1. Li$_{2}$VO$_{2}$F, (100) thin film, approximately 9 Å thick, indexed in the unit cell of the ordered structure: HSEsol work function 3.15 eV
2. Co [Fm-3m], (110) surface, 7.4 Å film: LDA work function 4.75 eV [expt.: Co (fcc, Fm-3m): work function 5 eV]
3. pyrite-type PdSe$_{2}$(010) surface, film 6.3 angstroms in thickness: LDA work function 5.23 eV [expt.: PdSe2 (puckered pentagonal layered, Pbca): work function 4.88 eV (film, 20 layers, Kelvin probe force microscopy)]
4. CSi2 [Imma], (110) surface, 11.3 Å film: PBE work function 4.63 eV
5. Ti$_{2}$NbN$_{3}$(110) surface [I4/mmm, no. 139], film 4.3 angstroms in thickness: PBEsol work function 2.91 eV
6. Pd(111) surface, film 13.4 angstroms in thickness: PBEsol work function 5.39 eV [expt.: work function 5.55 eV ((111) face)]
7. W(111) surface, film 12.9 angstroms in thickness: PBE work function 4.13 eV [expt.: work function 4.46 eV (single crystal, (111) face, field emission)]
8. RhSn [P213], (001) surface, 5.1 Å film: optB88-vdW work function 4.61 eV